Simulation summary

TbFeAl$_2$B$_3$ (P6$_3$mc, No. 186); PBE (remark: 4f levels left out); calculated gap between occupied and unoccupied bands at the sampled k-points (may overestimate the band gap, reported as 0 below 0.1 eV): 0.00 eV
HfZr$_3$S$_8$ (P-4m2, No. 115); PBE; average electron effective mass: 0.20 m₀
Ga$_3$Al$_3$N$_5$P (P3m1, No. 156); LDA (remark: doubtful: it includes the strain energy of another functional's geometry); heat of formation: -0.97 eV per atom
ZrSeTe, sheet, cell parameters taken from MoSeTe; HSE06 (remark: doubtful: this k-mesh is coarse for a metal); work function Φ: 5.19 eV
SnGe$_7$ (P-43m, No. 215); MACE-MPA-0 (machine-learned potential); bulk modulus K: 65 GPa
C14 ZrMn$_2$; PBEsol; heat of formation: -0.23 eV per atom [experiment: formation enthalpy = -66.6 kJ/mol (high-temperature drop calorimetry)]
ZrTaW$_2$Si$_8$ (C222, No. 21); PBE; D(E) averaged from about 0.4 eV below to about 0.4 eV above E$_F$: 0.333 states/eV per atom
LaCo$_2$B$_2$ (I4/mmm, No. 139), (001) biaxial strain, ε = +1.6%; r2SCAN; D(E) averaged from about 0.2 eV below to about 0.2 eV above E$_F$: 0.407 states/eV per atom; strain energy: 7.007 meV atom⁻¹; mean in-plane normal stress in the tension-positive convention: 5.257 GPa
high quartz (silicon dioxide), +2.4% (10-10) biaxial strain, out-of-plane dimension fixed; WC (remark: doubtful); hole effective mass (harmonic mean over directions): 2.622 m₀
rock-salt vanadium monohydride; SevenNet-0 (machine-learned potential) (remark: doubtful: the cell is unstable against strain in DFT); C11: 162.0 GPa; C12: 203.2 GPa; C44: 81.92 GPa
NiSiN$_2$ (P3m1, No. 156); LDA (remark: doubtful: it includes the strain energy of another functional's geometry); heat of formation: -0.64 eV per atom
CuSe (Cmcm), -0.8% biaxial strain in the (001) plane; PBEsol (remark: doubtful); mean in-plane normal stress in the tension-positive convention: -1.813 GPa
alpha-HFeO$_2$; PBE (remark: not the ground state); maximum first-shell bond length around oxygen: 2.005 Å
Mn$_2$STe (R-3m, No. 166); PBEsol; mean carrier speed at the Fermi energy: 2.250 10⁵ m/s; largest local spin magnetic moment μ$_{spin}$: 3.681 μB
TiWC2 (R-3m); MACE-MPA-0 (machine-learned potential); lowest Γ-point phonon frequency excluding acoustic modes (imaginary reported as negative): 95.53 cm-1
In$_3$NAsSb (P3m1, No. 156), (0001) biaxial strain, ε = -0.8%; PBEsol; D(E) averaged from about 0.4 eV below to about 0.4 eV above E$_F$: 0.162 states/eV per atom; strain energy: 1.016 meV atom⁻¹; mean in-plane normal stress in the tension-positive convention: -0.816 GPa